Simulation summary

Q: What does PET-OMat-S (machine-learned potential) give for the hafnium tantalum silicide HfTaSi$_{4}$ [F222] (remark: without LO-TO splitting)?
A: The top zone-centre optical mode is 390 cm-1.

Task: estimate the LDA result for LiRh intermetallic [P$\bar{6}$m2] ((0001) in-plane biaxial strain of -2%) (remark: without LO-TO splitting).
Answer: top zone-centre optical mode 472 cm-1

Q: What does rev-vdW-DF2 give for tantalum digermanide [I4/mmm] (+3% strain along the [100] axis, no transverse cell relaxation) (remark: without LO-TO splitting)?
A: The top zone-centre optical mode is 213 cm-1.

Task: estimate the PBEsol result for Cu$_{4}$NF [P$\bar{4}$3m] (remark: without LO-TO splitting).
Answer: top zone-centre optical mode 698 cm-1

Task: estimate the PBE result for tin antimonide [P4/mmm] (+0.75% [110] uniaxial strain) (remark: without LO-TO splitting).
Answer: top zone-centre optical mode 104 cm-1

Q: What does PBE+D3(BJ) give for gray selenium (Se) ((10$\bar{1}$0) in-plane biaxial strain of -3.6%) (remark: without LO-TO splitting)?
A: The top zone-centre optical mode is 216 cm-1.
Measurements on unstrained Se (trigonal, P3121) find a highest zone-centre phonon of 233 cm⁻¹ (vibrational spectroscopy).

Q: What does PBEsol give for InBAs$_{2}$ [R3m] (remark: without LO-TO splitting)?
A: The top zone-centre optical mode is 619 cm-1.

Task: estimate the PBE+D3 result for a sheet of Bi2Te2Se (+2.4% biaxial strain in its plane) (remark: without LO-TO splitting).
Answer: top zone-centre optical mode 146 cm-1

Task: estimate the PET-OMAD-S (machine-learned potential) result for strontium diazenide [I4/mmm] (remark: without LO-TO splitting).
Answer: top zone-centre optical mode 1554 cm-1

Q: What does MACE-MPA-0 (machine-learned potential) give for the indium gallium aluminum phosphide InGaAlP$_{3}$ [P3m1] (remark: without LO-TO splitting)?
A: The top zone-centre optical mode is 423 cm-1.

Task: estimate the PBEsol result for silicon dioxide [I4$_{1}$/amd] (remark: without LO-TO splitting).
Answer: top zone-centre optical mode 923 cm-1
In the lab, SiO2 (P42/mnm) shows a highest zone-centre phonon of 966.2 cm⁻¹ (Raman).

Task: estimate the PBE result for bismuth oxyselenide [I4/mmm] (-1.5% [001] uniaxial strain) (remark: without LO-TO splitting).
Answer: top zone-centre optical mode 416 cm-1

Q: What does PET-MAD-S 1.6 (machine-learned potential) give for silver antimony sulfide [R$\bar{3}$] (remark: without LO-TO splitting)?
A: The top zone-centre optical mode is 341 cm-1.

Task: estimate the PBE result for PbCdSSe [P6$_{3}$mc] (-1.5% [0001] uniaxial strain) (remark: without LO-TO splitting).
Answer: top zone-centre optical mode 207 cm-1

Task: estimate the PET-OMAD-S (machine-learned potential) result for CSi$_{3}$ [P3m1] (+0.5% [0001] uniaxial strain) (remark: without LO-TO splitting).
Answer: top zone-centre optical mode 690 cm-1

Q: What does PBEsol give for B2 MgPd (remark: without LO-TO splitting)?
A: The top zone-centre optical mode is 250 cm-1.

Task: estimate the PBEsol result for the tin silicide SnSi$_{9}$ [I$\bar{4}$m2] (+0.5% [001] uniaxial strain) (remark: without LO-TO splitting).
Answer: top zone-centre optical mode 490 cm-1

Task: estimate the GFN1-xTB (tight binding) result for rock salt vanadium monocarbide ((001) in-plane biaxial strain of +1.6%) (remark: without LO-TO splitting).
Answer: top zone-centre optical mode 463 cm-1

Task: estimate the MACE-MPA-0 (machine-learned potential) result for CsCl-type ScPt (remark: without LO-TO splitting).
Answer: top zone-centre optical mode 147 cm-1

Task: estimate the Tersoff (force field) result for SiGe7 [P-43m] (+0.8% biaxial strain in the (111) plane) (remark: without LO-TO splitting).
Answer: top zone-centre optical mode 408 cm-1

Task: estimate the Tersoff (force field) result for GeSi7 [Cm] (at 2 GPa) (remark: without LO-TO splitting).
Answer: top zone-centre optical mode 545 cm-1

Q: What does Stillinger-Weber (force field) give for ZnHgTe2 [R3m] (+2% biaxial strain in the (0001) plane, other dimensions held) (remark: without LO-TO splitting)?
A: The top zone-centre optical mode is 256 cm-1.

Q: What does PBE give for niobium phosphide [I4$_{1}$md] (+3% strain along the [001] axis, no transverse cell relaxation) (remark: without LO-TO splitting)?
A: The top zone-centre optical mode is 367 cm-1.
Experimentally, unstrained NbP (non-centrosymmetric body-centred tetragonal (NbAs type), I41md) has a highest zone-centre phonon of 389.2 cm⁻¹ (single crystal, 300 K, polarized micro-Raman).

Task: estimate the SevenNet-l3i5 (machine-learned potential) result for yttrium niobate [P2/c] (remark: without LO-TO splitting).
Answer: top zone-centre optical mode 772 cm-1
Experimentally, YNbO4 (M fergusonite (monoclinic), C2/c) has a highest zone-centre phonon of 832 cm⁻¹ (Raman-active modes only, Raman spectroscopy).

Q: What does r2SCAN give for the niobium molybdenum nitride NbMoN$_{2}$ [P$\bar{6}$m2] (remark: without LO-TO splitting)?
A: The top zone-centre optical mode is 572 cm-1.

Q: What does r2SCAN give for CaPt$_{2}$Cd intermetallic [Fm$\bar{3}$m] (remark: without LO-TO splitting)?
A: The top zone-centre optical mode is 232 cm-1.

Q: What does Tersoff (force field) give for zinc-blende GaAs [F-43m] (+4.5% shear strain between [110] and [001]) (remark: without LO-TO splitting)?
A: The top zone-centre optical mode is 350 cm-1.
In the lab, unstrained GaAs (F-43m) shows a highest zone-centre phonon of 268.2 cm⁻¹ (far-infrared ellipsometry).

Q: What does PET-OMAD-S (machine-learned potential) give for CuPt-ordered InGaAs2 [R3m] (remark: without LO-TO splitting)?
A: The top zone-centre optical mode is 240 cm-1.

Q: What does PET-OMat-S (machine-learned potential) give for IrCuAl$_{2}$ intermetallic [P4/mmm] ((100) in-plane biaxial strain of -3%) (remark: without LO-TO splitting)?
A: The top zone-centre optical mode is 358 cm-1.

Task: estimate the PBE result for a freestanding sheet of tin(IV) selenide (uniaxially strained in-plane by +1.2%, normal to a shortest lattice vector) (remark: without LO-TO splitting).
Answer: top zone-centre optical mode 248 cm-1

Task: estimate the MACE-MPA-0 (machine-learned potential) result for the magnesium ruthenium carbide Mg$_{3}$RuC$_{4}$ [Immm] (remark: without LO-TO splitting).
Answer: top zone-centre optical mode 1040 cm-1

Q: What does MACE-MPA-0 (machine-learned potential) give for the lithium lanthanum cadmium phosphide LiLaCdP$_{2}$ [Pmmm] (remark: without LO-TO splitting)?
A: The top zone-centre optical mode is 333 cm-1.